Computed values

* MnCu5Al (P4/mmm): SevenNet-l3i5 (machine-learned potential) (remark: not the ground state) frequency of the highest optical mode at Γ in the computed cell 341.4 cm^-1
* InGa3P4 (P3m1), -2% biaxial strain in the (10-10) plane: r2SCAN+rVV10 computed lowest direct band-gap energy E_dir 1.033 eV
* B20 CrGe (P213): N12 net magnetization 0.34 μ_B/atom
* C8H8N2S2 (C2/c), at 3 GPa: rVV10 average volume per atom 9.3 A^3/atom
* MgTl₂SiTeSe₃ (Cm, No. 8): r2SCAN average volume per atom 28.7 A^3/atom
* VPbGe (P3₁12, No. 151): PET-OMat-S (machine-learned potential) elastic tensor component C44 40.97 GPa, polycrystalline Poisson's ratio ν (Hill average) 0.280, longitudinal sound speed in the polycrystalline material 3.033 km s⁻¹, polycrystalline shear wave velocity 1.677 km s⁻¹, Debye temperature from elastic wave velocities 206.8 K
* Ga₄BN₄As (R3m, No. 160), pressure: 1 GPa: r2SCAN+rVV10 ΔV/V0 -1.181 %
* C₅H₅NTe₃ (P1̄, No. 2): r2SCAN+SOC computed lowest direct band-gap energy E_dir 0.599 eV
* C₂₄H₂₂N₂O₄ (P1̄, No. 2), pressure: 1.5 GPa: PBEsol+D3 average volume per atom 7.8 A^3/atom; vs lab value: C24H22N2O4 (P-1) at ambient pressure: volume 9.49 Å³/atom (293 K, diffraction)
* UFeGa₅ (P4/mmm, No. 123): r2SCAN (remark: doubtful) average volume per atom 17.5 A^3/atom
* ZrCo2Ge3 (I4/mmm), -1% biaxial strain in the (001) plane: PBEsol average volume per atom 14.8 A^3/atom
* C26H28N4O2 (P21/c), at 0.5 GPa: rVV10 lattice parameter along the a axis 6.014 Å, cell parameter along the c axis 11.36 Å, theoretical density 1.381 g/cm3, average nearest-neighbor distance 1.145 Å, shortest bond length from O to its first coordination sphere 1.250 Å, maximum first-shell bond length around oxygen 1.250 Å; vs lab value: C26H28N4O2 (P21/c): a = 6.186 Å (single crystal, 243 K, single-crystal X-ray diffraction, on the paper's own axes)